Within GGA-PBEsol, ZnCu2GeS2Se2 (#42) (remark: doubtful: the gap is so narrow that the bands may be crossed or inverted) is found to have a calculated lowest direct band-gap energy E_dir of 0.056 eV. In experiments on ZnCu2GeS2Se2 (alloy, I-4), the band gap is 1.69 eV (film, external quantum efficiency edge).